DFT results

* R-niobia, -1% axial strain in the [100] direction: PET-OMat-S (machine-learned potential) average volume per atom 14.7 Å3/atom; vs measured: unstrained Nb2O5 (C2/m): volume = 14.64 Å³/atom (diffraction)
* tetragonal niobium monoarsenide in No. 109, (110) plane strained biaxially by +2%: PET-OMat-S (machine-learned potential) E_strain 14.73 meV/atom, mean in-plane stress σ_∥ (positive = tensile) 6.367 GPa
* monoclinic PtSnS₄ in No. 10: rev-vdW-DF2 mean bond length between the Sn site and its 6 nearest neighbours 2.583 Å
* spinel zinc indate in No. 227: HSE06@PBE calculated E_g 2.64 eV